Computed values

Q: What does MACE-MPA-0 (machine-learned potential) give for GeI3In (Cmcm)?
A: The volume is 38 Å³/atom.

Q: What does SevenNet-l3i5 (machine-learned potential) give for CoCu4Ni (R-3m)?
A: The volume is 14 Å³/atom.

Task: estimate the r2SCAN result for Ba4Mg3Si4Sr (Pm).
Answer: volume 30 Å³/atom

Task: estimate the PBEsol result for O4SnTi (I4_1md).
Answer: volume 11 Å³/atom

Q: What does MS0 give for Au4In3Sb (Pmm2)?
A: The volume is 21 Å³/atom.

Q: What does PBEsol give for RuSeTe (P2/m)?
A: The volume is 20 Å³/atom.

Q: What does r2SCAN give for TiMnCo2 (P4/mmm) (remark: doubtful)?
A: The volume is 13 Å³/atom.

Q: What does PBEsol give for BaBi2SrZn (Cmc2_1)?
A: The volume is 34 Å³/atom.

Q: What does HSE06 give for Be2MgZnGe4N8 (Pm)?
A: The volume is 10 Å³/atom.

Task: estimate the PET-OMAD-S (machine-learned potential) result for Cd3Hg9S10Se2 (Pm).
Answer: volume 26 Å³/atom

In the lab, HfO4Si (I41/amd) shows a volume of 10.73 Å³/atom (diffraction).
Q: What does OFR2 give for HfO4Si (I4_1/amd)?
A: The volume is 11 Å³/atom.

Task: estimate the PET-OMat-S (machine-learned potential) result for Al3InSb4 (P1).
Answer: volume 32 Å³/atom

Task: estimate the PET-OMat-S (machine-learned potential) result for Ge2HfNb2Ti (I4mm).
Answer: volume 18 Å³/atom

Task: estimate the PBEsol result for Sc6Cu5Zn (Cmmm).
Answer: volume 17 Å³/atom

Task: estimate the r2SCAN result for S3SeZr6 (Amm2).
Answer: volume 20 Å³/atom

Q: What does PBEsol give for CoHfSi2Zr (C2/m)?
A: The volume is 15 Å³/atom.

Task: estimate the r2SCAN result for SrBi2S6 (P-31m).
Answer: volume 28 Å³/atom

Task: estimate the EAM (force field) result for AlAu3Pd4 (Fmmm) (remark: doubtful: it relaxed to a cell whose proportions differ from the given one's by over 8%).
Answer: volume 16 Å³/atom

Q: What does r2SCAN give for La5ZnPb3 (P63/mcm)?
A: The volume is 32 Å³/atom.

Task: estimate the PBEsol result for Mg5Zn7Ge6O24 (P1).
Answer: volume 13 Å³/atom

Q: What does r2SCAN give for Co2Ge3Hf3 (Cmcm)?
A: The volume is 16 Å³/atom.

Q: What does PBEsol give for MoO8WZr (Cm) (remark: doubtful)?
A: The volume is 17 Å³/atom.

Q: What does r2SCAN+rVV10 give for F6K2Ni (Fm-3m)?
A: The volume is 14 Å³/atom.

Q: What does PET-OMat-S (machine-learned potential) give for Zr2N (I41/amd)?
A: The volume is 17 Å³/atom.